Calculated properties

With r2SCAN meta-GGA, we obtain for orthorhombic RuPd₅GeSi₂ (Amm2) a volume of 14 Å³ per atom. Calculations on Fe5C2 (C2/c) with MACE-MPA-0 (machine-learned potential) yield a volume of 9 Å³ per atom. With r2SCAN meta-GGA, we obtain for Ir2BiSbSe2 (P21) a volume of 21 Å³ per atom. With MACE-MPA-0 (machine-learned potential), we obtain for orthorhombic Sr₂AgGa intermetallic (Amm2) (remark: doubtful: it relaxed to a cell whose proportions differ from the given one's by over 8%) a volume of 32 Å³ per atom. With r²SCAN+SOC, we obtain for hexagonal Ti₂TaZn₆ intermetallic (P6/mmm) a volume of 15 Å³ per atom. With HSE06 hybrid DFT, we obtain for monoclinic Ca₂Ir₂RuAu intermetallic (C2/m) a volume of 18 Å³ per atom. With r2SCAN meta-GGA, we obtain for orthorhombic lead mercury fluoride (Pb₂HgF₆) (Immm) a volume of 16 Å³ per atom. With HSE12, we obtain for tetragonal tungstia (P4/nmm) a volume of 14 Å³ per atom. Experimentally, it has a volume of 13.83 Å³/atom (diffraction). With r²SCAN+rVV10, we obtain for monoclinic Mo₂SSe₃ (Pm) a volume of 21 Å³ per atom. Calculations on monoclinic SrCF (C2/m) with HSE06 hybrid DFT yield a volume of 18 Å³ per atom. With HSE12s, we obtain for MoRh3Al2 (P4/mmm) a volume of 13 Å³ per atom. Calculations on ScCoRhSn (Pmmm) with r²SCAN+rVV10 yield a volume of 16 Å³ per atom. With HSEsol, we obtain for monoclinic NiPd₃Au₃In₂ intermetallic (Cm) a volume of 16 Å³ per atom. Calculations on cubic VMo intermetallic (Pm-3m) with vdW-DF3-opt2 yield a volume of 14 Å³ per atom. Calculations on tetragonal Fe₄NiPt₅Cu₂ intermetallic (I4/mmm) with SevenNet-0 (machine-learned potential) yield a volume of 13 Å³ per atom. With MACE-MPA-0 (machine-learned potential), we obtain for rhombohedral silver iridium telluride (AgIrTe₂) (R-3m) a volume of 28 Å³ per atom. Calculations on monoclinic Zn₃BeS₂Te₂ (Pm) with r2SCAN meta-GGA yield a volume of 22 Å³ per atom. Calculations on Ta2Mo5 (R-3m) with r2SCAN meta-GGA yield a volume of 16 Å³ per atom. Calculations on monoclinic Ca₅N₂SeS (Cm) with DFT (PBEsol) yield a volume of 21 Å³ per atom. Calculations on tetragonal MnCo₃Ga₄ intermetallic (P4/mmm) with r2SCAN meta-GGA (remark: doubtful) yield a volume of 12 Å³ per atom. With DFT (PBEsol), we obtain for IrAsTe (P21/c) a volume of 20 Å³ per atom. With DFT (PBEsol), we obtain for tetragonal Hf₄CuZn₃ intermetallic (P4/mmm) a volume of 17 Å³ per atom. Calculations on scheelite-type barium molybdate(VI) with DFT (PBEsol) yield a volume of 16 Å³ per atom. Measurements on it find a volume of 16.67 Å³/atom (298 K, diffraction). Calculations on TiRu4Si2Ge (Pmmm) with LAK yield a volume of 14 Å³ per atom.